DFT results

CsHO (Cmc21, orthorhombic) | PBEsol+SOC | volume 17.5 Å³/atom
Ca5NbO6 (C2/m, monoclinic) | r²SCAN+D3(BJ)-ATM | volume 12.9 Å³/atom
BeCd2Hg2Se5 (I-4m2, tetragonal) | DFT (r2SCAN) | volume 26.5 Å³/atom
LiNbO2 (R3m) | vdW-DF3-opt2 | volume 9.6 Å³/atom; vs experiment: LiNbO2 (P63/mmc): volume 9.66 Å³/atom (diffraction)
CsIS2O (Cm, monoclinic) | vdW-DF2 | volume 31.9 Å³/atom
InGa2Al3P6 (P-4m2, tetragonal), at 0.5 GPa | PET-OMAD-S (machine-learned potential) | volume 21.0 Å³/atom
Y2CO (R-3m, rhombohedral) | DFT (PBEsol) | volume 14.9 Å³/atom
LaYIrPd (F-43m, cubic) | SCAN | volume 21.8 Å³/atom
Pd9Al2In (Immm, orthorhombic) | DFT (PBEsol) | volume 14.8 Å³/atom
ZrCo2P2 (P-3m1) | MACE-MPA-0 (machine-learned potential) | volume 14.1 Å³/atom
TaAl3 (Pm-3m, cubic) | DFT (LDA) | volume 15.2 Å³/atom; vs experiment: TaAl3 (I4/mmm): volume 15.75 Å³/atom (293 K, diffraction)
MgCu2S2 (R-3m, rhombohedral) | DFT (PBEsol) | volume 15.5 Å³/atom
YTaAl (P4/nmm, tetragonal) | hybrid DFT (HSE06) | volume 22.6 Å³/atom
PNO (Cc, monoclinic) | PET-OMAD-S (machine-learned potential) | volume 12.8 Å³/atom
BP (P63/mmc), at 2 GPa | HSE12s | volume 10.0 Å³/atom; vs experiment: BP (F-43m) at ambient pressure: volume 11.68 Å³/atom (diffraction)
P-Ti3AlC, +0.75% uniaxial strain along [110] | DFT (r2SCAN) | volume 14.5 Å³/atom
BaNaMg2In2 (P-3m1, trigonal) | vdW-DF-cx | volume 30.1 Å³/atom
GaAl5As5Sb (P3m1, trigonal) | DFT (LDA) | volume 23.3 Å³/atom
Nb2WMo (P4mm) | hybrid DFT (HSE06) | volume 16.6 Å³/atom
beta-PbO2 (P42/mnm, tetragonal) | SG4 | volume 14.2 Å³/atom; vs experiment: volume 13.88 Å³/atom (diffraction)
Au2CaSiTe4 (I-42m, tetragonal) | DFT (PBEsol) | volume 31.5 Å³/atom
LuTaSe4 (P2/c, monoclinic) | MACE-MPA-0 (machine-learned potential) | volume 24.4 Å³/atom
Cu3Au-type VPt3, +2% uniaxial strain along [111] | LAK | volume 15.6 Å³/atom; vs experiment: unstrained VPt3 (Pm-3m): volume 14.59 Å³/atom (diffraction)
Tl2CuAgS2 (P-4m2, tetragonal) | r²SCAN+rVV10 | volume 21.9 Å³/atom